First-principles data

PBEsol predicts that ZrMgNa2Se4 (space group P2/m) has a mean atomic volume of 22.6 Å³/atom. LDA predicts that PbS2 (space group Pnnm) has a mean atomic volume of 25.9 Å³/atom. As measured, ZnS (P63mc) has a volume of 19.76 Å³/atom (10-layer polytype, diffraction). Stillinger-Weber (force field) predicts that 10H-ZnS has a mean atomic volume of 19.7 Å³/atom. HSE06 predicts that Rh2CuSi (space group Immm) has a mean atomic volume of 12.4 Å³/atom. HSE06 gives ordered CsSr0.5Ca0.5Cl3 (space group Fm-3m) a mean atomic volume of 34.5 Å³/atom. When GaS (P63/mmc) is measured, the volume is 21.57 Å³/atom (diffraction). HSE06+D3(BJ) predicts that GaS (space group C2/m) has a mean atomic volume of 20.9 Å³/atom. rVV10 predicts that GePbC3 (space group R-3m) has a mean atomic volume of 14.2 Å³/atom. r²SCAN predicts that ordered In0.5Ga0.5Sb (space group Cm) has a mean atomic volume of 31.9 Å³/atom.